When V4Pd (Fmmm) is calculated with PET-OMat-S (machine-learned potential) (remark: without LO-TO splitting), the highest-frequency Γ mode without LO–TO splitting is 261 cm^-1.
When a neutral missing Sc atom (site 1 of 2) in YSc3In2N6 (P2/m) (24-atom simulation cell) is calculated with PBEsol+SOC (remark: doubtful: the moment doesn't fit the electron count, so bands are partly filled on this k-mesh), the net spin magnetic moment per cell is 0.594 Bohr magnetons, the largest atomic spin magnetic moment is 0.115 Bohr magnetons and the magnitude of the largest atomic orbital magnetic moment is 0.001 Bohr magnetons.
We ran r²SCAN on substitutional Sb on the Sn site (8-fold site) in Hf5Sn4 (P63/mcm) (1 of 16 replaced) and found that its substitutional energy is -0.41 eV.
In experiments on ScVO4 (zircon, I41/amd), the bulk modulus is 178 GPa (300 K, high-pressure powder XRD). When scandium orthovanadate (P2/c) is calculated with GGA-PBEsol, the bulk modulus is 161 GPa.
We ran PBEsol+SOC on WCrFeAl (F-43m) and found that its electronic density of states near the Fermi level (within about 0.2 eV) is 0.939 states/eV per atom, its largest atomic spin magnetic moment is 0.649 Bohr magnetons and its magnitude of the largest atomic orbital magnetic moment is 0.027 Bohr magnetons.
We ran LDA on substitutional Mo on the Hf site (next to 3 C and 3 N) in Hf2ZrC2N (P3m1) (1 of 8 replaced) (remark: doubtful: it includes the strain energy of another functional's geometry) and found that its substitutional energy is 2.85 eV.
When PtCuAl (F-43m) is calculated with optB88-vdW, the electronic density of states near the Fermi level (within about 0.2 eV) is 0.354 states/eV per atom and the mean Fermi velocity ⟨vF⟩ is 8.681 10⁵ m/s.
We ran AM05 on Ta3NbAs4Se4 (C2) and found that its electronic density of states near the Fermi level (within about 0.4 eV) is 0.562 states/eV per atom.